First-principles data

Task: estimate the DFT-PBE result for WTi2VO8 [Pmmm].
Answer: formation enthalpy -2.5 eV/atom

Q: What does DFT-PBE give for GeSnO2 [Cmc21] (remark: doubtful: it includes the strain energy of another functional's geometry)?
A: The formation enthalpy is -1.0 eV/atom.

Q: What does SCAN give for PtHfSi2 [Pmmm, No. 47] (remark: doubtful: it includes the strain energy of another functional's geometry)?
A: The formation enthalpy is -0.6 eV/atom.

Task: estimate the PET-MAD-S 1.6 (machine-learned potential) result for InSe [P63mc, No. 186].
Answer: formation enthalpy -0.4 eV/atom
Experimentally, InSe (R3m) has a formation enthalpy of -118 kJ/mol (powder, 298 K, standard enthalpy from Barin's thermochemical tables).

Task: estimate the SevenNet-l3i5 (machine-learned potential) result for NiW2 [Fm-3m, No. 225].
Answer: formation enthalpy 0.7 eV/atom

Q: What does DFT-PBEsol give for NbMoCN [P3m1, No. 156]?
A: The formation enthalpy is -0.7 eV/atom.

Q: What does DFT (LDA) give for Na4SbVAs4 [I222, No. 23] (remark: doubtful: it includes the strain energy of another functional's geometry)?
A: The formation enthalpy is -0.3 eV/atom.

Task: estimate the DFT-PBE result for Zn2Cd2S3Se [P3m1, No. 156].
Answer: formation enthalpy -0.7 eV/atom